compound; symmetry; experiment; theory; volume [Å³/atom]
tetragonal Ag23Cu(PO4)8; No. 82; -; r2SCANh; 13.5
spinel zinc gallate; -; -; DFT (r2SCAN); 10.3
triclinic Sr7Ag8In(AsO4)8; No. 1; -; hybrid DFT (HSE06); 14.7
triclinic LiGeSbTe3; No. 1; -; r2SCAN+rVV10; 28.2
Ba4Sn11RuO16; P1; -; HSEsol; 18.6
tetragonal SrNiSn3; No. 107; volume = 24.44 Å³/atom (diffraction); DFT (r2SCAN); 24.5
SrLaPt2P2; P-6m2; -; DFT (r2SCAN); 21.6
Cd4BeTe5; I-4; -; r2SCAN+rVV10; 31.7